crystal, symmetry, measured, functional, atomic volume [Å³ per atom]
orthorhombic CaHfO3, "Pnma, #62", -, r²SCAN, 12.7
CaAg5Cd, "I-4m2, #119", -, GGA-PBEsol, 19.4
GeB2O5, "C2, #5", -, r²SCAN, 10.0
MnFeO2, "I-42d, #122", -, r2SCAN+U, 12.8
TbBeGe, "P63/mmc, #194", -, r²SCAN, 18.1
Ta5Sn2Si, "I4/mcm, #140", -, r2SCAN+rVV10, 17.7
Ge3N4, "I-43d, #220", -, r2SCAN+rVV10, 11.2
Y2IrO6, "P21/c, #14", -, r²SCAN, 13.0
AcGaN2, "P21/c, #14", -, r²SCAN, 16.3
PdAs2, Pa-3, volume 17.87 Å³/atom (diffraction), r²SCAN, 18.3
Pt3In2Se2, R-3m, -, r²SCAN, 20.0
CaOs2O6, P42/mnm, -, r²SCAN, 11.8
zinc-blende ZnO, -, "ZnO (P63mc): volume 11.90 Å³/atom (293 K, diffraction)", r²SCAN, 11.8
Ag3Au3Ge10P12, "R3m, #160", -, r²SCAN, 19.7
ZnGa4ON4, "R3m, #160", -, r²SCAN, 11.5
AuSbSe, "Pca21, #29", -, r2SCAN+D4, 26.4
TiTa5C3N, "P1, #1", -, r²SCAN, 12.5
Cd2ZnI6, "P21/c, #14", -, r²SCAN, 38.8
HgSi4C4, P3m1, -, r²SCAN, 11.9
Ca2(O2)F2, "C2/m, #12", -, r2SCAN+rVV10, 12.7
AsTeSe4, C2/m, -, r2SCAN+rVV10, 25.1
LaTi(BO3)2, "P21/m, #11", -, r2SCAN+U, 11.5
Eu3Ag2In9, "Immm, #71", -, r²SCAN, 25.5
MgSeO4, "Cmcm, #63", -, HSE, 11.9
Re3Ni, "P63/mmc, #194", -, r²SCAN, 13.6
Hf5ZrN4, "C2/m, #12", -, r²SCAN, 14.0
ScZr2B2N2, R-3m, -, optB86b-vdW, 11.0
Zr2Nb2In, "P4/mmm, #123", -, r²SCAN, 20.7
Rb4TeO5, "P-1, #2", -, r²SCAN, 19.0
ZnHfO3, "R-3c, #167", -, r2SCAN+rVV10, 11.7
PbCdTeSe, "R3m, #160", -, HSE06+D3, 27.0
ScHf2N3, "I4/mmm, #139", -, r²SCAN, 11.5